Calculated properties

DFT-r2SCAN run on hexagonal close-packed Y, (10-11) face, 10.9 Å slab finished: calculated E_gap = 0.00 eV [experiment: bulk Y (α, P63/mmc): band gap = 0 eV (a metal, no gap)]
DFT-HSE06 run on GeSSe (No. 156), 2D slab, layer count 3 (remark: doubtful: the step to a band edge, which was taken from another method's bands, may not hold here) finished: calculated E_gap = 0.44 eV
WC run on Te3Se5 (Pm-3m) finished: calculated E_gap = 0.00 eV
rev-vdW-DF2 run on AgNO2 (No. 44), 2D slab, layer count 3 finished: calculated E_gap = 0.63 eV
DFT-HSE06 run on ordered Zr0.5Ti0.5O2 (No. 31), (100) face, 3.9 Å slab finished: calculated E_gap = 5.94 eV [experiment: bulk Zr0.5Ti0.5O2 (alloy, Pbcn): band gap = 3.65 eV (diffuse reflectance at room temperature)]
DFT-HSE06 run on TiO2-II, (001) face, 7.3 Å slab finished: calculated E_gap = 3.63 eV [experiment: TiO2 (Pbcn): band gap = 3.18 eV (powder, nanostructure, valence-loss EELS and UV-VIS diffuse reflectance)]
PBE0@PBE run on GaAl2P2N (No. 44) finished: calculated E_gap = 2.23 eV
optB88-vdW run on Ca2Ti2MnO8 (No. 12), (110) face, 5.2 Å slab finished: calculated E_gap = 1.62 eV
DFT-r2SCAN run on W2Mo3S3Se7 (No. 8) finished: calculated E_gap = 1.02 eV
HSE06@PBE run on berndtite (SnS2) (No. 164), 2D slab, layer count 4 finished: calculated E_gap = 2.20 eV [experiment: SnS2 (P-3m1): band gap = 2.27 eV (monolayer)]
DFT-PBEsol run on tetragonal zircon BiVO4 (I41/amd) finished: calculated E_gap = 2.50 eV
DFT-PBEsol run on ZnScGaO4 (No. 74) finished: calculated E_gap = 2.46 eV